PET-OMat-S (machine-learned potential) gives CoPtGeSi [Pm] (+0.75% biaxial strain in the (001) plane) an atomic volume of 14.5 Å3/atom. DFT-PBE gives HfO₂ [C2/m] (remark: doubtful) an orientationally averaged effective hole mass (harmonic average) of 4.846 m₀. DFT-r2SCAN predicts that CuCo₂S₄ [Fd3̄m] has an atomic volume of 15.0 Å3/atom. Experiment gives it a volume of 15.14 Å³/atom (diffraction). RPBE predicts that NiFe₂ [Fm3̄m] has an enthalpy of formation of 0.47 eV per atom. MS2 predicts that Lu2GaAlO6 [R3] (remark: doubtful: it includes the strain energy of another functional's geometry) has an enthalpy of formation of -2.94 eV per atom. rigid-ion Morse (force field) gives MgZnSn2O6 [R3] an elastic stiffness constant C44 of 47.21 GPa, a ν_VRH of 0.312, a polycrystalline longitudinal sound velocity of 6.159 km/s, a polycrystalline shear wave velocity of 3.222 km/s and a Debye temperature derived from elastic moduli of 477.7 K. DFT-PBEsol gives InGa₂As₃ [Imm2] (+1% biaxial strain in the (010) plane, other dimensions held) a calculated Eg of 0.00 eV. DFT-r2SCAN gives SnSi₅C₄Ge₂ [R3] a unit-cell edge length a of 5.938 Å, a c-axis length of 16.91 Å, a theoretical density of 4.364 g/cc and a mean NN distance of 2.012 Å. PBE+D3(BJ) predicts that MnO₂ [I4₁/amd] (remark: not the ground state) has an atomic volume of 10.4 Å3/atom. In the lab, MnO2 (P42/mnm) shows a volume of 9.21 Å³/atom (diffraction). DFT-PBEsol gives IrMn₃N [Pm3̄m] (remark: doubtful) an enthalpy of formation of -0.28 eV per atom. DFT-PBEsol gives Ta₂VC₃ [Immm] an atomic volume of 10.3 Å3/atom. PET-OMat-S (machine-learned potential) predicts that Pt2GeSi [Pmm2] has a lowest zone-centre optic mode frequency (negative when imaginary) of 40.00 1/cm. MS2 gives Ta4BC [P4/nbm] a DOS within ~0.4 eV of EF of 0.425 states/eV per atom. PET-OMAD-S (machine-learned potential) gives In₂GaPAs₂ [P3m1] (remark: without LO-TO splitting) a top zone-centre optical mode of 312 1/cm. vdW-DF gives MgZnTe₂ [Pmn2₁] (remark: doubtful: it includes the strain energy of another functional's geometry) an enthalpy of formation of -0.71 eV per atom. DFT-PBE gives ferroelectric LiNbO₃ [R3c] (+2.4% biaxial strain in the (11-20) plane) a c-axis length of 14.35 Å, a theoretical density of 4.360 g/cc, a mean NN distance of 1.920 Å, a d_min(O–first shell) of 1.867 Å, a maximum distance from O to its first-shell neighbors of 2.315 Å and a strain along the (112̄0) plane normal of -1.402 %. In experiments on unstrained LiNbO3 (R3c), a = 5.148, c = 13.863 Å (297 K). In experiments on unstrained LiNbO3 (trigonal, R3c), the density is 4.64 g/cm³ (X-ray density).